DFT results

r2SCAN run on AuMnPt6 (space group Fm-3m) (remark: not the ground state) finished: spin polarization near E_F = -8.22 %, largest local spin magnetic moment μ_spin = 4.322 μ_B
HSE06 run on FeSi (space group P6/mmm) (remark: doubtful) finished: spin polarization near E_F = 23.24 %
MS-B86bl run on MoReS6Ti (space group P3m1) (remark: doubtful) finished: spin polarization near E_F = 34.14 %
TM run on Mo2O2IBr3 (space group P1) finished: spin polarization near E_F = 0.44 %
AM05 run on Au2CrO2 (space group P-3m1), biaxially strained by -0.5% in the (0001) plane finished: spin polarization near E_F = 86.44 %, largest local spin magnetic moment μ_spin = 2.172 μ_B
HSE06 run on CaHgNi4 (space group F-43m) (remark: doubtful: the run may have ended in a false, metastable or unconverged electronic or spin state) finished: spin polarization near E_F = -62.72 %, largest local spin magnetic moment μ_spin = 0.632 μ_B
PBEsol run on Ba2IrNiO6 (space group Fm-3m) finished: spin polarization near E_F = 54.45 %, largest local spin magnetic moment μ_spin = 1.677 μ_B
PBEsol run on Al2BNdOs2 (space group P4/mmm) finished: spin polarization near E_F = 77.39 %
HSE06 run on Ag5Au3V2 (space group Amm2) finished: spin polarization near E_F = -11.92 %, largest local spin magnetic moment μ_spin = 2.625 μ_B
HSE06 run on Co2Ge (space group Fm-3m) (remark: doubtful) finished: spin polarization near E_F = -67.03 %, largest local spin magnetic moment μ_spin = 0.757 μ_B
PBEsol run on VFeSb (space group P63/mmc), +1.5% uniaxial strain along [1-100] (remark: doubtful) finished: spin polarization near E_F = 10.75 %, largest local spin magnetic moment μ_spin = 0.309 μ_B
r2SCAN run on Au4PtRh4 (space group I4/mmm) finished: spin polarization near E_F = -34.88 %, frequency of the highest optical mode at Γ in the computed cell = 184.3 1/cm, largest local spin magnetic moment μ_spin = 0.975 μ_B, mixing energy relative to Pt5Au4 and Rh5Au4 in the I4/mmm structure = -21.50 meV/atom
HSE06 run on AlMn (space group P4/mmm), at 15 GPa finished: spin polarization near E_F = -37.19 %, largest local spin magnetic moment μ_spin = 3.529 μ_B [experimental value: AlMn (τ, P4/mmm) at ambient pressure: ordered moment = 1.94 μB (for Mn)]
MS1 run on CuInPd4 (space group P3m1), in the Ag4CuIn lattice finished: spin polarization near E_F = -35.74 %, largest local spin magnetic moment μ_spin = 0.381 μ_B
HSE06 run on B19 AuTi (space group Pmma), biaxially strained by +1.5% in the (001) plane finished: spin polarization near E_F = -20.54 %, largest local spin magnetic moment μ_spin = 1.123 μ_B, strain energy E_s = 5.212 meV/atom, average in-plane stress (σ_xx + σ_yy)/2 (tensile > 0) = 2.996 GPa [experimental value: unstrained AuTi (orthorhombic Pmma): ordered moment = 0.15 μB (for Ti, neutron diffraction)]
HSE06 run on CaCuF6 (space group R-3) (remark: doubtful: the run may have ended in a false, metastable or unconverged electronic or spin state) finished: spin polarization near E_F = 100 %, largest local spin magnetic moment μ_spin = 0.865 μ_B